Computed values

According to r2SCAN+rVV10, Pb2ReO4F3 (Pmn21) has a net moment of 0.00 μB per atom.
Experimentally, Co2B (I4/mcm) has a saturation moment per atom of 0.507 μB (printed per 3d atom). According to r2SCAN, cobalt boride (Co2B) (P6222) has a net moment of 0.90 μB per atom.
In experiments on KCoO2 (P4/nmm), the volume is 14.36 Å³/atom (diffraction). At the r2SCAN+U level, potassium cobalt oxide (KCoO2) (I-42d) shows a volume of 14.8 Å³ per atom.
At the r2SCAN level, Sc2ZrO2S2 (P63/mmc) shows a density of 4.44 g/cm³, an energy above competing phases of -1 meV/atom and a states at Fermi level of 0.03 per eV per atom.